Calculated properties

Formula & Space group & Case & Method & Volume [Å³ per atom] & measured \\
\hline
WAs$_2$ & C2/m & - & PET-OMat-S (machine-learned potential) & 17.4 & - \\
Mg$_3$Sb$_2$ & P$\bar{3}$m1 & ε$_{biax}$ = -3% in the (10$\bar{1}$0) plane & LDA & 24.1 & unstrained Mg3Sb2 (P-3m1): volume 26.18 Å³/atom (diffraction) \\
HfZrN2 & Pmma & - & PET-MAD-S 1.6 (machine-learned potential) & 11.8 & - \\
RuCoNi3Al5 & Amm2 & +1.5% uniaxial strain along [010] & PBE & 12.4 & - \\
WSSe & P$\bar{6}$m2 & - & PET-MAD-S 1.6+D3(BJ) (machine-learned potential) & 19.3 & - \\
InScO3 & P63/mmc & - & PBEsol & 12.7 & - \\
Ge$_2$SiC & R3m & external pressure of 3 GPa & PBE & 15.7 & - \\
Na$_3$PS$_4$ & P$\bar{4}$2$_1$c & external pressure of 3 GPa & PBEsol & 19.1 & Na3PS4 (P-421c) at ambient pressure: volume 21.44 Å³/atom (300 K, diffraction) \\